Computed values

Ga2SeS [P63mc], -1% biaxial strain in the (0001) plane | HSE06@PBE | theoretical Eg^dir 2.381 eV
α-germanium telluride [R3m, No. 160] | HSE06@PBE | theoretical Eg^dir 0.743 eV
wurtzite InSb [P63mc] | B3LYP (remark: doubtful: the run may have ended in a false, metastable or unconverged electronic or spin state) | theoretical Eg^dir 0.472 eV; vs measured: InSb (ZnS type, F-43m): band gap 0.17 eV (298 K)
spinel magnesium gallate, biaxially strained by -1% in the (001) plane | HSE06@PBE | theoretical Eg^dir 5.024 eV
ZnHgTe2 [P63mc, No. 186] | hybrid DFT (HSE06) | theoretical Eg^dir 0.597 eV
Hf2CaBaO6 [P4/mmm, No. 123] | DFT (PBE) | theoretical Eg^dir 4.057 eV
H2CdGeO4 [Pm, No. 6], biaxially strained by -3% in the (001) plane | GW (G₀W₀@PBE) | theoretical Eg^dir 3.336 eV
Cd3STe2 [I-4m2, No. 119], biaxially strained by +2% in the (100) plane | hybrid DFT (HSE06) | theoretical Eg^dir 1.156 eV
wurtzite lithium chloride | HSE06@PBE | theoretical Eg^dir 7.293 eV; vs measured: LiCl (rock-salt, Fm-3m): band gap 9.5 eV (approximate)
Al2AsNO8 [P222, No. 16] | HSE06@PBE | theoretical Eg^dir 4.863 eV
SiGe [R-3m, No. 166], biaxially strained by +2% in the (0001) plane | hybrid DFT (HSE06) | theoretical Eg^dir 0.719 eV
lanthanum yttrium oxide (LaYO3) [P3m1, No. 156], biaxially strained by +1.5% in the (10-10) plane | DFT (PBEsol) | theoretical Eg^dir 4.347 eV
Al3InO6 [R3, No. 146], biaxially strained by -0.75% in the (10-10) plane | DFT (PBEsol) | theoretical Eg^dir 3.779 eV
NbBiLi2O6 [R3, No. 146] | PBE0 | theoretical Eg^dir 3.797 eV
ZrHfSi2O8 [I-4m2, No. 119] | HSE06@PBE | theoretical Eg^dir 7.395 eV
ferroelectric orthorhombic zirconia, biaxially strained by +1% in the (001) plane | HSE06@PBE | theoretical Eg^dir 6.082 eV; vs measured: unstrained ZrO2 (monoclinic, P21/c): smallest direct gap 5.3 eV (electron energy loss spectroscopy)
AuYNa2Cl6 [Fm-3m, No. 225], pressurized to 6 GPa | hybrid DFT (HSE06) | theoretical Eg^dir 3.555 eV
Sn3ZrS4Se4 [P3m1, No. 156], biaxially strained by +2.4% in the (0001) plane | LAK | theoretical Eg^dir 1.456 eV
stannous fluoride (SnF2) [P42/mnm, No. 136] | GLLB-SC | theoretical Eg^dir 4.803 eV
HZO (HfZrO4) [Pmmn, No. 59] | SCAN | theoretical Eg^dir 4.764 eV
Ge3Si5 [Cmm2, No. 35], uniaxially strained by +1.6% along [010] | GW (G₀W₀@PBEsol) | theoretical Eg^dir 0.765 eV
GaInCu2O4 [C2/m, No. 12], pressurized to 5 GPa | AM05 | theoretical Eg^dir 0.907 eV
rutile (titanium dioxide), biaxially strained by -3% in the (110) plane | WC | theoretical Eg^dir 1.949 eV; vs measured: unstrained TiO2 (rutile, P42/mnm): smallest direct gap 3.2 eV
MgZnO2 [Pmn21] | HSE06@PBE | theoretical Eg^dir 3.653 eV; vs measured: MgZnO2 (alloy, P63mc): band gap 4.5 eV (film)